Calculations on V3NbY4Si4 (I-42m) with SevenNet-l3i5 (machine-learned potential) (remark: without LO-TO splitting) yield a highest-frequency Γ mode without LO–TO splitting of 340 cm-1.
Calculations on Mo6VTi (P4/mmm) with PBEsol yield an electronic density of states near the Fermi level (within about 0.2 eV) of 0.591 states/eV per atom, a Hill-averaged shear modulus GH of 98.21 GPa, a polycrystalline Young's modulus (Hill) of 260.4 GPa, an elastic stiffness coefficient c11 of 374.2 GPa, an elastic stiffness coefficient c12 of 215.3 GPa and an elastic stiffness coefficient c13 of 158.5 GPa.
Calculations on KNa2TlBrCl3 (Pm) with SCAN yield an electron effective mass m* of 0.78 m_e.
With HSE06, we obtain for Mg6AlIn (P4/mmm) a ΔHf of -0.05 eV/atom.
Calculations on PtAu (Pmmn) with r2SCAN yield a D_calc of 19.83 g/cm^3, a mean nearest-neighbour (NN) spacing of 2.811 Å, an a-axis length of 2.839 Å, a unit cell dimension b of 3.939 Å and a Pt-site bond length averaged over the 11 nearest neighbours of 2.825 Å.
With LDA, we obtain for In3YN4 (P-43m) (remark: doubtful) a directionally averaged long-wavelength refractive index of 2.878.
With r2SCAN, we obtain for ZnCaSr (P4/nmm) an a-axis length of 4.960 Å, a lattice parameter c of 8.488 Å, a D_calc of 3.071 g/cm^3 and a mean nearest-neighbour (NN) spacing of 3.246 Å.
Calculations on MgTe (P42/mnm) (at 0.5 GPa) with evGW@r2SCAN yield a calculated min. direct gap of 4.462 eV. Experimentally, MgTe (F-43m) at ambient pressure has a band gap of 3.6 eV.
Calculations on LiLuC2O6 (R-3) (+2.4% uniaxial strain along [0001], other dimensions held) with HSE06+BSE (remark: doubtful) yield a binding energy of the lowest zero-momentum exciton of 2.623 eV, a lowest dipole-allowed exciton energy of 5.370 eV and a refractive index n at 589 nm with electron-hole interaction of 1.807.
With LDA, we obtain for Sc2Cu2STe3 (C2) (+1.5% biaxial strain in the (100) plane) an E(ε) − E(0) of 2.912 meV atom⁻¹ and an average in-plane normal stress (+ tensile, − compressive) of 1.453 GPa.
With PET-MAD-S 1.6 (machine-learned potential), we obtain for InAlZn2Ag2Se6 (P1) a bulk modulus B of 53 GPa.
With rev-vdW-DF2, we obtain for AgIrCaBaN (Imma) (remark: doubtful: it includes the strain energy of another functional's geometry) an enthalpy of mixing ΔH_mix from the P4/mmm end members Ba2IrAgN and Ca2IrAgN of 61.14 meV atom⁻¹.
Calculations on AuPtBa2 (Amm2) with PBEsol yield an electronic density of states near the Fermi level (within about 0.2 eV) of 0.551 states/eV per atom and an average electron speed at the Fermi level of 5.143 10⁵ m/s.
With rVV10, we obtain for copper(I) hexafluoroantimonate (CuSbF6) (R-3) a calculated band gap Eg of 0.00 eV.
Calculations on Cd3In2GaP3Se3 (Cm) with PBEsol yield a softest optical mode frequency at q = 0 (negative if unstable) of 43.30 cm-1.
With r2SCAN, we obtain for Hf2Mg2GeO8 (C2) (remark: without LO-TO splitting) a highest-frequency Γ mode without LO–TO splitting of 697 cm-1.
With TM, we obtain for Nb4Ti2CN5 (P3m1) a net magnetization of 0.11 Bohr magnetons per atom.
With r2SCAN, we obtain for ZnIr2Zr (P4/mmm) (+1.5% biaxial strain in the (110) plane) (remark: without LO-TO splitting) a highest-frequency Γ mode without LO–TO splitting of 220 cm-1.
Calculations on Sc4Se5S (Fdd2) with r2SCAN yield a vL (polycrystal) of 4.889 km s⁻¹, a polycrystalline transverse sound velocity of 2.923 km s⁻¹ and an elastic Debye temperature θD of 335.1 K.
Calculations on Ir2SrAs2 (I4/mmm) with PET-MAD-S 1.6 (machine-learned potential) yield a ΔHf of -0.70 eV/atom.
Calculations on B7P2As3Sb2 (R3m) (+2.4% biaxial strain in the (11-20) plane) with CAM-B3LYP yield a mean atomic volume of 14.9 Å³/atom.
Calculations on TlAsS2 (R3m) with r2SCAN yield a ΔHf of -0.23 eV/atom.
With LDA (VWN), we obtain for AlRuSr2O6 (Fm-3m) (remark: not the ground state) a net magnetization of 0.16 Bohr magnetons per atom.
With r2SCAN, we obtain for Al2VTi (I4/mmm) an a-axis length of 3.875 Å, a lattice parameter c of 8.004 Å, a D_calc of 4.222 g/cm^3 and a mean nearest-neighbour (NN) spacing of 2.740 Å.
Calculations on CaLa3Cd4Si4 (C2/m) with r2SCAN yield an electronic density of states near the Fermi level (within about 0.4 eV) of 0.523 states/eV per atom and a highest Γ-point phonon frequency of the simulation cell of 312.6 cm-1.
With DD-r2SCANH+SOC, we obtain for GaInSeTe (P3m1) (-1.5% biaxial strain in the (0001) plane, other dimensions held) a calculated min. direct gap of 0.959 eV.
With r2SCAN+rVV10, we obtain for Zn3PbSe3Te (P3m1) an electron effective mass m* of 0.88 m_e.
With HSE06, we obtain for SnSi11 (P3m1) (on the lattice of GeSi11) an electronic density of states near the Fermi level (within about 0.4 eV) of 0.051 states/eV per atom.
Calculations on chalcopyrite magnesium silicon phosphide (I-42d) with r2SCAN yield a ΔHf of -0.53 eV/atom.
With TASK, we obtain for Sr3AsBr3 (Pm-3m) a harmonic average of the effective mass of holes over crystal directions of 0.513 m_e.
With HSE06, we obtain for Hf6CdAg5 (Cmm2) a ΔHf of -0.10 eV/atom.
With r2SCAN, we obtain for SnCdCl6 (R-3) an a-axis length of 6.326 Å, a lattice parameter c of 17.38 Å, a D_calc of 3.671 g/cm^3 and a mean nearest-neighbour (NN) spacing of 2.483 Å.